Calculated properties

| compound | space group | system | method | remark | result | measured |
|---|---|---|---|---|---|---|
| tetragonal TiVO$_4$ | I$\bar{4}$m2 | I$\bar{4}$m2 symmetry prior to optimization | GGA-PBE | - | total magnetic moment per atom 0.17 μB per atom | - |
| orthorhombic W$_3$GeSi$_5$ | Fmm2 | under 7.5 GPa pressure | GGA-PBE | doubtful | density of electronic states g(E) within roughly 0.2 eV on either side of the Fermi level 0.095 states/eV per atom | - |
| monoclinic Fe$_2$Pt$_2$PdNi | Cm | under uniaxial strain of +2.4% in the [100] direction | GGA-PBEsol | - | computed bandgap 0.00 eV | - |
| Pb2BiTaO6 | Amm2 | - | DFT-LDA | - | electron effective mass 0.54 m_e | - |
| trigonal SnSi$_2$ | P$\bar{3}$m1 | constrained to the GeSi$_2$ lattice | GFN1-xTB (tight binding) | - | isotropic shear modulus μ (Hill approximation) 19.49 GPa; modulus of elasticity (Hill average) 55.06 GPa; elastic stiffness constant C$_{11}$ 135.6 GPa; elastic stiffness constant C$_{12}$ 98.00 GPa; elastic stiffness constant C$_{13}$ 78.79 GPa; elastic stiffness constant C$_{33}$ 163.6 GPa | - |
| cubic MnRuNiGe | F$\bar{4}$3m | constrained to the MnCoNiGe lattice | GGA-PBE | - | total magnetic moment per atom 1.02 μB per atom | - |
| orthorhombic PbSnSSe | Pmm2 | under uniaxial strain of -3% in the [001] direction | HSE06 hybrid DFT | - | computed bandgap 0.00 eV | - |
| Ta2Mo2S5Se3 | Pm | +1.5% shear strain between [100] and [010] | PBE+D3(BJ) | - | energy relative to the unstrained structure 0.955 meV/atom; shear stress 1.081 GPa | - |
| tetragonal ordered Si$_{0.5}$Ge$_{0.5}$ | I$\bar{4}$m2 | - | GGA-PBE | - | isotropic shear modulus μ (Hill approximation) 54.63 GPa; modulus of elasticity (Hill average) 131.8 GPa; elastic stiffness constant C$_{11}$ 155.7 GPa; elastic stiffness constant C$_{12}$ 22.41 GPa; elastic stiffness constant C$_{13}$ 47.16 GPa | - |
| trigonal MgZn$_2$O$_3$ | P$\bar{3}$m1 | - | GGA-PBEsol | - | ε$_s$ 18.8 | - |
| monoclinic Nb$_2$TiVS$_8$ | Cm | under biaxial strain of +3% in the (001) plane | HSE06 hybrid DFT | - | computed bandgap 0.00 eV | - |
| Cd4S3Te | P3m1 | -1.2% biaxial strain in the (0001) plane | GGA-PBEsol | - | mean atomic volume 26.6 Å^3/atom | - |
| AlSb | F-43m | - | r2SCAN+D3(BJ) | - | computed bandgap 1.52 eV | band gap = 1.58 eV (zincblende, 300 K) |
| monoclinic ordered CdS$_{0.375}$Se$_{0.625}$ | P2/m | - | PET-OMAD-S (machine-learned potential) | - | isotropic shear modulus μ (Hill approximation) 32.14 GPa; modulus of elasticity (Hill average) 84.12 GPa; Poisson's ratio from the Hill-averaged bulk and shear moduli 0.309; polycrystalline longitudinal sound velocity 4.148 km/s; aggregate shear-wave velocity V$_S$ 2.182 km/s; elastic Debye temperature θ$_D$ 261.8 K | - |
| hexagonal AlN | P$\bar{6}$m2 | - | optB88-vdW | - | isotropic shear modulus μ (Hill approximation) 50.48 GPa; modulus of elasticity (Hill average) 129.7 GPa; elastic stiffness constant C$_{11}$ 414.6 GPa; elastic stiffness constant C$_{12}$ 262.0 GPa; elastic stiffness constant C$_{13}$ 27.74 GPa | AlN (P63mc): shear modulus = 131 GPa; AlN (hexagonal, P63mc): Young's modulus = 350 GPa (ceramic) |
| In4NPAs2 | P1 | Cm order with 54% unlike pairs | GGA-PBE | doubtful: it relaxed to a cell whose proportions differ from the given one's by over 8% | energy per atom referenced to the Cm-ordered phase with 46% unlike pairs -18.11 meV/atom | - |
| trigonal MgMn$_5$S$_3$Se$_3$ | P3m1 | under biaxial strain of -3% in the (10$\bar{1}$0) plane | MACE-MPA-0 (machine-learned potential) | - | energy relative to the unstrained structure 7.620 meV/atom; average in-plane stress (tensile positive) -1.643 GPa | - |
| CsCl-type RuTi | - | - | GGA-PBE | - | bulk modulus K 215 GPa | - |
| Pb2ZrTiO6 | P4/mmm | - | r2SCAN meta-GGA | doubtful | harmonic mean of the directional hole effective masses 0.484 m_e | - |
| hexagonal YNi$_2$Al$_3$ | P6/mmm | under biaxial strain of -4.5% in the (11$\bar{2}$0) plane | GGA-PBEsol | - | (11$\bar{2}$0) out-of-plane strain 3.724 % | - |
| HfTiS6 | - | sheet, +2% biaxial strain in its plane | DFT-LDA | - | computed lowest direct bandgap 0.533 eV | - |
| antiperovskite Ti$_3$AlN | - | under 1.5 GPa pressure | GGA-PBEsol | - | mean atomic volume 13.5 Å^3/atom | - |
| monoclinic PdPt$_3$O$_3$Te | Pm | - | r2SCAN meta-GGA | doubtful | density of electronic states g(E) within roughly 0.2 eV on either side of the Fermi level 0.173 states/eV per atom | - |
| trigonal Cu$_2$InGaO$_4$ | P$\bar{3}$m1 | ε = +1.5% along [0001], all other strain components zero | GW (G0W0@PBE) | - | computed bandgap 1.47 eV | - |
| monoclinic ordered AlP$_{0.375}$As$_{0.625}$ | Pm | under uniaxial strain of -1.2% in the [001] direction | GGA-PBEsol | - | harmonic mean of the directional hole effective masses 0.281 m_e; energy relative to the unstrained structure 1.297 meV/atom; σ (uniaxial, tension positive) -1.536 GPa | - |
| rhombohedral VTaGe$_2$ | R$\bar{3}$m | - | TPSS | - | total magnetic moment per atom 0.29 μB per atom | - |
| tetragonal MgCu$_2$Se$_2$ | P$\bar{4}$m2 | under uniaxial strain of +0.5% in the [100] direction | GGA-PBE | - | energy relative to the unstrained structure 0.081 meV/atom; σ (uniaxial, tension positive) 0.293 GPa | - |
| monoclinic ordered Hf$_{0.5}$Zr$_{0.5}$O$_2$ | P2$_1$/m | under uniaxial strain of -1% in the [100] direction | GGA-PBEsol | - | energy relative to the unstrained structure 1.203 meV/atom; σ (uniaxial, tension positive) -3.297 GPa | - |
| CrFeAs2 | Pmc21 | - | MACE-MPA-0 (machine-learned potential) | - | E$_{form}$ -0.18 eV atom⁻¹ | - |
| Cs4PbCl6 | R-3c | -2.4% biaxial strain in the (11-20) plane | PBE+D3(BJ) | - | computed lowest direct bandgap 4.179 eV | unstrained Cs4PbCl6 (R-3c): optical gap = 4.37 eV (optical absorption) |
| rhombohedral Cs$_4$HfPbCl$_{12}$ | R$\bar{3}$m | - | GGA-PBEsol | - | computed bandgap 1.65 eV | - |
| tetragonal InHgO | P4/mmm | - | GGA-PBEsol | without LO-TO splitting | maximum zone-center phonon frequency (no LO-TO splitting) 228 1/cm | - |